DFT-LDA run on tetragonal ordered PtCd0.5Zn0.5 [P4/mmm] finished: electronic density of states near the Fermi level (within about 0.2 eV) = 0.219 states/eV per atom, ⟨v_F⟩ = 10.84 10⁵ m/s
GGA-PBE run on hexagonal Nb2Co3Ga [P63/mmc] finished: magnetic moment per atom = 0.00 Bohr magnetons per atom
PET-OMat-S+D3(BJ) (machine-learned potential) run on tetragonal BST 50/50 (BaSrTi2O6) [P4/mmm], P4/mmm-ordered, unlike-pair fraction 67% finished: E − E(Fm-3m ordering) = -3.106 meV per atom
PET-OMAD-S (machine-learned potential) run on trigonal Zr2HfCN2 [P3m1] finished: bulk modulus = 233 GPa
MACE-MPA-0 (machine-learned potential) run on tetragonal Te2MoO9 [P4/mmm], P = 7.5 GPa finished: average volume per atom = 13.5 Å^3/atom
GGA-PBE run on orthorhombic AsBiO4 [Cmcm] finished: min. optical phonon freq. at Γ (imag. as negative) = -101.9 cm^-1, mean clamped-ion dielectric constant = 4.518, zero-frequency electronic refractive index (directional average) = 2.126; vs experiment: AsBiO4 (tetrarooseveltite, scheelite type, I41/a): refractive index = 2.2 (at 589 nm, mean index)
rev-vdW-DF2 run on 1T-tungsten(IV) sulfide, P = 1 GPa finished: average volume per atom = 17.5 Å^3/atom; vs experiment: WS2 (R3m) at ambient pressure: volume = 17.74 Å³/atom (diffraction)
GGA-PBE run on hafnium(IV) selenide (HfSe2), atomically thin sheet, uniaxial strain of +2.4% in the sheet plane, transverse to the shortest primitive vector, no Poisson relaxation finished: CBM depth below vacuum = 5.05 eV
RPBE run on tetragonal ordered W0.75Mo0.25O3 [P4] (remark: doubtful: it includes the strain energy of another functional's geometry) finished: ΔE_f = -1.99 eV atom⁻¹
PBE+U run on orthorhombic AgAuNi2F6 [Cmcm] finished: ΔE_f = -1.70 eV atom⁻¹
GGA-PBE run on pyrochlore bismuth tin oxide [Fd-3m] finished: harmonic mean of the directional hole effective masses = 3.522 m_0
rSCAN run on orthorhombic BaPbHf2O6 [Amm2] finished: conduction-band effective mass = 0.91 m_0
GGA-PBE run on monoclinic NbWMo2 [Pm] finished: average volume per atom = 16.4 Å^3/atom
PET-OMAD-S (machine-learned potential) run on Zr2TlC [P63/mmc], +3% biaxial strain in the (11-20) plane finished: ΔE vs. the undeformed cell = 22.49 meV per atom, mean in-plane normal stress in the tension-positive convention = 6.363 GPa
GGA-PBEsol run on monoclinic Ge2Bi2Te5 [Cm], +2% equibiaxial strain in (100) finished: ΔE vs. the undeformed cell = 7.255 meV per atom, mean in-plane normal stress in the tension-positive convention = 1.689 GPa
GGA-PBEsol run on rhombohedral Ag2Bi [R-3m] finished: theoretical density = 10.95 g/cm^3, mean NN distance = 2.879 angstrom, cell length a = 3.296 angstrom, lattice parameter c = 20.55 angstrom, avg. NN distance at the Bi site (12 neighbors) = 3.183 angstrom
rev-vdW-DF2 run on hexagonal SnZnTe2 [P-6m2] finished: electronic density of states near the Fermi level (within about 0.2 eV) = 0.224 states/eV per atom
GGA-PBEsol run on orthorhombic ordered Sn0.25Si0.75O2 [Cmmm] finished: harmonic mean of the directional hole effective masses = 1.359 m_0
MEAM (force field) run on orthorhombic NiFe [Fmmm] finished: E − E(Pmmn ordering) = -14.99 meV per atom
GFN1-xTB (tight binding) run on W2Mo2S3Se5 [Pm], -2.4% biaxial strain in the (001) plane finished: average volume per atom = 17.7 Å^3/atom
RPBE run on trigonal LaCd2Ge2 [P-3m1] (remark: doubtful: it includes the strain energy of another functional's geometry) finished: ΔE_f = -0.32 eV atom⁻¹
HSEsol run on Hf3Si3N8 [P-6] finished: calculated bandgap = 3.35 eV
HSE06@PBE run on rhombohedral BePdF6 [R-3], -3.6% biaxial strain parallel to (0001), zero out-of-plane strain finished: calculated bandgap = 3.79 eV
r²SCAN run on PbTiO3 [Amm2] (remark: doubtful: it includes the strain energy of another functional's geometry) finished: energy per atom referenced to the R3m structure = -1.70 meV per atom